Computed values

AlZr3N (Cmcm, orthorhombic) / DFT-r2SCAN / average volume per atom 17 Å³ per atom
FeBiSr2O6 (P2_1/c, monoclinic) / r²SCAN+U / average volume per atom 13 Å³ per atom
MnMg4Te4Se (I-4, tetragonal) / r²SCAN+rVV10 / average volume per atom 31 Å³ per atom
TiRh3 (Pm-3m) / DFT-r2SCAN / average volume per atom 14 Å³ per atom; vs expt.: volume = 13.96 Å³/atom (diffraction)
V3Se4 (C2/m, monoclinic) / DFT-r2SCAN / average volume per atom 19 Å³ per atom; vs expt.: volume = 18.24 Å³/atom (diffraction)
Li2VO9S2 (I4cm, tetragonal) / r²SCAN+U / average volume per atom 12 Å³ per atom
CuVF6 (P-1) / DFT-r2SCAN / average volume per atom 12 Å³ per atom
Pb3Zn3WO14P2 (P321, trigonal) / DFT-r2SCAN / average volume per atom 14 Å³ per atom; vs expt.: volume = 13.79 Å³/atom (293 K, diffraction)
BiSr3NaO6 (R-3c, rhombohedral) / DFT-r2SCAN / average volume per atom 15 Å³ per atom
CoSc3C4 (Immm, orthorhombic) / DFT-r2SCAN / average volume per atom 11 Å³ per atom; vs expt.: volume = 11.11 Å³/atom (293 K, diffraction)
V2TiSrO8 (C2/m, monoclinic) / DFT-r2SCAN / average volume per atom 14 Å³ per atom
Cu3AsO4 (I-42m, tetragonal) / DFT-r2SCAN / average volume per atom 12 Å³ per atom
AuAgF6 (R-3, rhombohedral) / DFT-r2SCAN / average volume per atom 17 Å³ per atom
SrNi2As2O8 (R-3, rhombohedral) / r²SCAN+U / average volume per atom 12 Å³ per atom
ZrHfC2 (R-3m, rhombohedral) / DFT-r2SCAN / average volume per atom 13 Å³ per atom
Sr2HfS4 (Pbam) / r²SCAN+rVV10 / average volume per atom 25 Å³ per atom
CoSr2N2 (I4/mmm, tetragonal) / DFT-r2SCAN / average volume per atom 19 Å³ per atom
Fe2ZrSi2 (I4/mmm, tetragonal) / DFT-r2SCAN / average volume per atom 14 Å³ per atom
B19 IrW / DFT-r2SCAN / average volume per atom 15 Å³ per atom; vs expt.: volume = 14.78 Å³/atom (diffraction)
Mg5Se4S (Immm, orthorhombic) / DFT-r2SCAN / average volume per atom 20 Å³ per atom
Sr3Ga3Ge2TaO14 (P321, trigonal) / DFT-r2SCAN / average volume per atom 14 Å³ per atom
Mo3BaTe3 (P6_3/m, hexagonal) / r²SCAN+rVV10 / average volume per atom 26 Å³ per atom
zinc molybdate (P2_1/c, monoclinic) / DFT-r2SCAN / average volume per atom 14 Å³ per atom; vs expt.: ZnMoO4 (P-1): volume = 14.27 Å³/atom (diffraction)
kaolinite (Al2Si2O9H4) / r²SCAN+rVV10 / average volume per atom 10 Å³ per atom; vs expt.: volume = 9.67 Å³/atom (2 K, diffraction)